Task: estimate the DFT-r2SCAN result for the tetragonal Ta₂WCu(110) surface (P4/mmm, No. 123) (11.5 Å thin film) (remark: doubtful).
Answer: near-Fermi-level density of states (DOS, window half-width ≈ 0.2 eV) 0.757 states/eV per atom

Task: estimate the DFT (LDA) result for V4Rh5 (I4/mmm).
Answer: near-Fermi-level density of states (DOS, window half-width ≈ 0.2 eV) 1.222 states/eV per atom

Q: What does DFT-HSE06 give for trigonal VMoC (P3m1, No. 156)?
A: The near-Fermi-level density of states (DOS, window half-width ≈ 0.2 eV) is 0.384 states/eV per atom and the mean magnitude of the group velocity on the Fermi surface is 5.933 10⁵ m/s.

Task: estimate the DFT-PBEsol result for tetragonal GdCu₂Si₂ (I4/mmm, No. 139).
Answer: near-Fermi-level density of states (DOS, window half-width ≈ 0.2 eV) 0.260 states/eV per atom, spin polarisation of the electronic states near the Fermi level -5.54 % and maximum site-projected spin moment 6.794 Bohr magnetons
In experiments on it, the ordered moment is 7.2 μB (for Gd, give or take 0.4, at 2 K).

Q: What does DFT-PBEsol give for the tetragonal CeCoSb₂(100) surface (P4/nmm, No. 129) (6.5 Å thin film)?
A: The near-Fermi-level density of states (DOS, window half-width ≈ 0.2 eV) is 1.910 states/eV per atom, the spin polarisation of the electronic states near the Fermi level is 47.19 % and the maximum site-projected spin moment is 0.559 Bohr magnetons.

Task: estimate the DFT (LDA) result for the monoclinic Y₂Pd₂Cu₃(100) surface (C2/m, No. 12) (13.3 Å thin film).
Answer: near-Fermi-level density of states (DOS, window half-width ≈ 0.2 eV) 0.516 states/eV per atom

Task: estimate the r²SCAN+SOC result for the orthorhombic Mg₄La₂PtAg(010) surface (Amm2, No. 38) (6.6 Å thin film).
Answer: near-Fermi-level density of states (DOS, window half-width ≈ 0.2 eV) 0.658 states/eV per atom

Q: What does DFT-PBEsol give for the (10-10) surface of In5Bi (R32) (9.9 Å film) (remark: doubtful: the cells may differ in a second way, such as a distortion that only some of them made, so their differences needn't come from the stated change)?
A: The near-Fermi-level density of states (DOS, window half-width ≈ 0.2 eV) is 0.389 states/eV per atom.